Calculations on monoclinic SnVS4 (C2/m, monoclinic) with r2SCAN+rVV10 yield a volume per atom of 20.7 Å3/atom.
With PBE, we obtain for trigonal Al2Co (P-3m1, trigonal) a volume per atom of 14.1 Å3/atom.
Calculations on orthorhombic GaIn4Sb5 (Imm2, orthorhombic) with PBEsol yield a volume per atom of 33.1 Å3/atom.
Calculations on chalcopyrite copper indium ditelluride with PET-OMat-S (machine-learned potential) yield a volume per atom of 31.2 Å3/atom. In experiments on CuInTe2 (I-42d), the volume is 29.33 Å³/atom (diffraction).
With r²SCAN, we obtain for trigonal ZnMnS2 (P3m1, trigonal) (remark: not the ground state) a volume per atom of 20.9 Å3/atom.
Calculations on Al6SbP2As3 (P31m) with PBEsol yield a volume per atom of 23.0 Å3/atom.
With MACE-MPA-0 (machine-learned potential), we obtain for Y2AgAuTi4O12 (Pm) a volume per atom of 12.2 Å3/atom.
With PBE, we obtain for monoclinic Al2PSb (C2, monoclinic) a volume per atom of 25.2 Å3/atom.
With PBE, we obtain for quartz (silicon(IV) oxide) (P3_121, trigonal) a volume per atom of 13.4 Å3/atom. Measurements on SiO2 (P3121) find a volume of 12.57 Å³/atom (diffraction).
With MACE-MPA-0 (machine-learned potential), we obtain for rhombohedral LaNaOSe (R3m, rhombohedral) a volume per atom of 22.1 Å3/atom.
With MACE-MPA-0+D3(BJ) (machine-learned potential), we obtain for orthorhombic Pb2Cs2Br3Cl3 (Fmmm, orthorhombic) a volume per atom of 39.3 Å3/atom.
Calculations on ZrSiO4 (I41/amd) with PBE yield a volume per atom of 11.2 Å3/atom. In experiments on it, the volume is 10.88 Å³/atom (diffraction).